{"compound": "HgTe", "space_group": "P3221", "system": "+1.5% biaxial strain in the (0001) plane", "method": "DFT (r2SCAN)", "average volume per atom [Å³/atom]": 33.5, "expt.": "unstrained HgTe (F-43m): volume 34.01 Å³/atom (diffraction)"}
{"compound": "Co3 Fe2 Pt2", "space_group": "I4/mmm", "system": "biaxially strained by +3% in the (100) plane", "method": "DFT (PBE)", "average volume per atom [Å³/atom]": 13.3}
{"compound": "In2TeS", "space_group": "Fmmm", "system": "+1.6% biaxial strain in the (001) plane", "method": "DFT (PBEsol)", "average volume per atom [Å³/atom]": 28.3}
{"compound": "2H-SnS2", "space_group": "P-3m1", "method": "optB88-vdW", "average volume per atom [Å³/atom]": 23.4}
{"compound": "Ta3Mn3Sb2", "space_group": "Pmm2", "system": "+2.4% biaxial strain in the (010) plane", "method": "DFT (PBE)", "average volume per atom [Å³/atom]": 17.2}
{"compound": "B1 N2 Sb1", "space_group": "P3m1", "method": "DFT (PBEsol)", "average volume per atom [Å³/atom]": 10.5}
{"compound": "Al12 As8 P1 Sb3", "space_group": "Cm", "system": "biaxially strained by +0.5% in the (001) plane", "method": "PET-OMAD-S (machine-learned potential)", "average volume per atom [Å³/atom]": 24.2}
{"compound": "Hg2 Mg2 S3 Se1", "space_group": "P3m1", "method": "DFT (PBE)", "average volume per atom [Å³/atom]": 26.4}
{"compound": "ordered Ge0.25Si0.75O2", "space_group": "C2", "method": "DFT (PBE)", "average volume per atom [Å³/atom]": 15.2}
{"compound": "Cu2 Ga1 In1 O4", "space_group": "P-3m1", "method": "SevenNet-l3i5 (machine-learned potential)", "average volume per atom [Å³/atom]": 12.7}
{"compound": "N2 Ru1 Zr1", "space_group": "R-3m", "method": "PET-OMAD-S+D3(BJ) (machine-learned potential)", "average volume per atom [Å³/atom]": 10.1}
{"compound": "Ga4 N3 P1", "space_group": "P-43m", "system": "at a pressure of 15 GPa", "method": "SevenNet-l3i5+D3(BJ) (machine-learned potential)", "average volume per atom [Å³/atom]": 12.0}
{"compound": "Al1 Ga5 P6", "space_group": "P3m1", "method": "DFT (PBE)", "average volume per atom [Å³/atom]": 21.2}
{"compound": "HfTiVN3", "space_group": "P3m1", "method": "DFT (PBE)", "remark": "doubtful", "average volume per atom [Å³/atom]": 10.1}
{"compound": "Fe1 Ir2 Ni1", "space_group": "P-6m2", "method": "DFT (PBEsol)", "average volume per atom [Å³/atom]": 12.5}
{"compound": "Sn5Si3", "space_group": "P3m1", "system": "-1.5% biaxial strain in the (0001) plane", "method": "DFT (PBEsol)", "average volume per atom [Å³/atom]": 27.9}
{"compound": "Ni4GeSi", "space_group": "Pmmn", "system": "+1.6% uniaxial strain along [010]", "method": "DFT (r2SCAN)", "average volume per atom [Å³/atom]": 11.2}
{"compound": "GeSe2", "space_group": "P-3m1", "method": "rVV10", "average volume per atom [Å³/atom]": 23.5}
{"compound": "As1 In6 Sb5", "space_group": "P3m1", "system": "biaxially strained by +2% in the (0001) plane", "method": "DFT (PBEsol)", "average volume per atom [Å³/atom]": 34.5}
{"compound": "O6 Si2 Sn1", "space_group": "C2", "system": "biaxially strained by -1.6% in the (001) plane", "method": "rigid-ion Morse (force field)", "remark": "doubtful: it relaxed to a cell whose proportions differ from the given one's by over 8%", "average volume per atom [Å³/atom]": 14.4}
{"compound": "Ag1 Mo3 Pt1 W3", "space_group": "Pmmm", "method": "DFT (PBEsol)", "average volume per atom [Å³/atom]": 15.4}
{"compound": "Cu2 Ge1 Te3", "space_group": "Imm2", "method": "PET-OMat-S (machine-learned potential)", "average volume per atom [Å³/atom]": 27.5}
{"compound": "Pb6 S5 Se1", "space_group": "C2/m", "system": "at a pressure of 4 GPa", "method": "PET-OMat-S (machine-learned potential)", "average volume per atom [Å³/atom]": 25.7}
{"compound": "Ni1 Ru1 Si2", "space_group": "P21", "system": "uniaxial strain ε = +1% along [010]", "method": "DFT (PBEsol)", "average volume per atom [Å³/atom]": 12.0}